Calculated properties

| Crystal | Space group | System | Method | Remark | Result | observed |
|---|---|---|---|---|---|---|
| monoclinic Ag2CuSn(010) | P21/m | 4.5 Å thick film | DFT (PBEsol) | - | workfunction 4.5 eV | - |
| tetragonal Pd5CdAs | P4/mmm | - | r2SCAN meta-GGA | - | DOS near EF (about ±0.4 eV) 0.351 states/eV per atom | - |
| orthorhombic TiMo(010) | Cmmm | 13.8 Å thick film | r2SCAN meta-GGA | doubtful: it includes the strain energy of another functional's geometry | surface energy per unit area 2.4 J/m² | - |
| orthorhombic Cs2Ni3Se4(110) | Fmmm | 10.8 Å thick film | DFT (PBE) | - | workfunction 3.6 eV | - |
| zinc-blende GaBi | - | - | DFT (PBEsol) | - | a-axis length 6.334 angstrom; density ρ 7.286 g/cm³; average nearest-neighbor distance ⟨dNN⟩ 2.743 angstrom; closest atom–atom distance 2.743 angstrom | - |
| orthorhombic Ti2Pd3(001) | Cmcm | 9.1 Å thick film | r2SCAN meta-GGA | doubtful: it includes the strain energy of another functional's geometry | surface energy per unit area 1.7 J/m² | - |
| KNaVF6 | F-43m | Ta substituting for V, 1 in 4 | MS2 | doubtful | DOS near EF (about ±0.4 eV) 0.213 states/eV per atom; spin polarization near the Fermi level 99.92 % | - |
| trigonal CaCd2Sb2(10-11) | P-3m1 | 14.2 Å thick film | optB86b-vdW | - | theoretical smallest direct gap 0.586 eV | - |
| cubic Ba2RuTaO6 | Fm-3m | Ge_Ta defect, substituted fraction x = 1/4 | DFT (PBEsol) | - | a-axis length 8.014 angstrom; average of the 6 shortest interatomic distances from the doping site 1.937 angstrom; atomic volume change ΔΩ/Ω0 -1.281 % | - |
| Li4WO4 | I4/m | (101) surface, 5.8 Å film | DFT (PBEsol) | - | ionization energy 3.6 eV | - |
| monoclinic ordered GaTeCl0.5I0.5 | P2/m | two-dimensional (2D) nanosheet, 4 layers thick | DFT-LDA | - | hole effective mass (harmonic mean over directions) 0.424 m₀ | - |
| CaCd3Ge | P4/nmm | - | PET-MAD-S 1.6 (machine-learned potential) | - | heat of formation -0.2 eV atom⁻¹ | - |
| monoclinic NaAuO2(100) | C2/m | 11.9 Å thick film | DFT (PBE) | - | surface energy per unit area 0.2 J/m² | - |
| rock-salt MgO(110) | - | 9.0 Å thick film | PBE+D3(BJ) | - | EA 2.6 eV | MgO (Fm-3m): electron affinity 1.2 eV |
| cubic Sr2MgReO6 | Fm-3m | - | r2SCAN meta-GGA | - | maximum site-projected spin moment 0.463 μ_B | - |
| trigonal Hf2CN(10-10) | P-3m1 | 11.0 Å thick film | DFT (PBEsol) | - | average nearest-neighbor distance ⟨dNN⟩ 2.228 angstrom; height difference between the highest and lowest nuclei in the film 9.613 angstrom; closest atom–atom distance 2.167 angstrom | - |
| CsCl-type LaZn | Pm-3m | - | DFT (PBE) | - | atomic volume 27 Å^3/atom | volume 26.37 Å³/atom (diffraction) |
| monoclinic ordered Mg0.75Cd0.25O(010) | C2/m | 6.2 Å thick film | SevenNet-0 (machine-learned potential) | - | surface energy per unit area 1.6 J/m² | - |
| tetragonal Ti2NbN3 | I4/mmm | - | r2SCAN meta-GGA | - | DOS near EF (about ±0.2 eV) 0.426 states/eV per atom | - |
| InAs | - | thin film exposing the (110) face, ca. 9 Å thick | DFT (PBE) | - | EA 4.0 eV | - |
| monoclinic ordered CdSe0.2Te0.8 | Cm | - | PET-MAD-S 1.6 (machine-learned potential) | - | atomic volume 34 Å^3/atom | - |
| hexagonal Nb3S4 | P63/m | - | DFT (PBEsol) | - | theoretical bandgap 0.0 eV | band gap 0 eV (a metal, no gap) |
| Ti2Sn3Se10 | C2/m | - | PET-OMAD-S (machine-learned potential) | doubtful: it includes the strain energy of another functional's geometry | heat of formation -0.6 eV atom⁻¹ | - |
| monoclinic PtPdSe4(010) | P21/c | 8.9 Å thick film | DFT (PBEsol) | - | EA 4.5 eV | - |
| half-Heusler LuNiSb | F-43m | (110) surface, 8.7 Å film | r2SCAN meta-GGA | doubtful: it includes the strain energy of another functional's geometry | surface energy per unit area 1.5 J/m² | - |
| rhombohedral ordered Sn0.5Ge0.5Se0.5Te0.5 | R3m | - | DFT (PBEsol) | - | incompressibility 45 GPa | - |
| trigonal ordered W0.5Mo0.5Al5 | P312 | - | EAM (force field) | - | incompressibility 69 GPa | - |
| orthorhombic ordered Ga0.5Al0.5N | Pmn21 | - | PET-OMat-S (machine-learned potential) | - | atomic volume 11 Å^3/atom | - |
| Zn6S2Se3Te | Pm | Cl substituting for Se (site 3 of 3), 1 in 6 | mBJ | - | theoretical widest gap in the density of states around EF 1.871 eV; theoretical energy gap between occupied and unoccupied states 0.000 eV | - |
| hexagonal GeO2(0001) | - | 9.4 Å thick film | DFT-LDA | - | theoretical smallest direct gap 3.052 eV | bulk GeO2 (hexagonal, quartz type, P3121): band gap 6.6 eV |
| rhombohedral ordered CdS0.5Se0.5(11-20) | R-3m | 4.0 Å thick film | DFT-LDA | - | theoretical bandgap 1.0 eV | - |
| diamond cubic Si | Fd-3m | Ge_Si defect, substituted fraction x = 1/54 | AM05 | doubtful: it includes the strain energy of another functional's geometry | substitution energy E_sub 0.1 eV | - |